Computed values

Within PBE, tungsten titanium vanadium oxide (WTiV₂O₈) (P2/m, monoclinic) is found to have a volume per atom of 11 Å³ per atom.

Within LDA, ruthenium cobalt palladium silicide (RuCoPdSi₆) (I4mm, tetragonal) (biaxial ε_∥ = +3.6%, (110) plane) is found to have a calculated E_g of 0.0 eV.

hcp Re (P63/mmc) was studied in LDA, where its DOS within ~0.2 eV of E_F equals 0.834 states/eV per atom and its average Fermi velocity equals 5.761 10⁵ m/s.

scandium aluminum oxide (ScAl₃O₆) (Cm, monoclinic) was studied in SevenNet-l3i5 (machine-learned potential) (remark: without LO-TO splitting), where its highest optical phonon frequency at Γ equals 778 cm-1.

Li5Bi (R32) was studied in LAK, where its calculated E_g equals 0.0 eV.

Ge₃Si₃N₈ (C2, monoclinic) (under uniaxial strain of +1.6% in the [001] direction) was studied in HSE03, where its calculated lowest direct bandgap equals 4.356 eV.

iridium telluride (IrTe₂) (C2/m, monoclinic) (biaxial ε_∥ = +1%, (001) plane) was studied in r²SCAN, where its volume per atom equals 24 Å³ per atom. Measurements on unstrained IrTe2 (C2) find a volume of 23.77 Å³/atom (100 K, diffraction).

Within PBE+D3(BJ), AlB₂P₃ (Amm2, orthorhombic) is found to have an enthalpy of formation of 0.3 eV/atom.

Within r²SCAN, B2 CoAl (Pm3̄m, cubic) is found to have a DOS within ~0.2 eV of E_F of 0.360 states/eV per atom and an average Fermi velocity of 3.274 10⁵ m/s.

Within SevenNet-l3i5 (machine-learned potential), ZnGePAs (I2₁2₁2₁, orthorhombic) (under uniaxial strain of -1% in the [010] direction) is found to have a strain-induced change in total energy of 0.329 meV atom⁻¹ and a uniaxial stress σ (positive in tension) of -0.480 GPa.

Within PET-OMat-S (machine-learned potential), lead cadmium selenide (PbCd₄Se₅) (I4/mmm, tetragonal) (3 GPa) is found to have a volume per atom of 24 Å³ per atom.

Within PBEsol, ThCr2Si2-type LaPd₂As₂ (biaxial ε_∥ = +3%, (001) plane) is found to have a DOS within ~0.2 eV of E_F of 0.325 states/eV per atom, a strain-induced change in total energy of 12.27 meV atom⁻¹ and a direction-averaged in-plane stress σ_ip (positive for tension) of 3.326 GPa.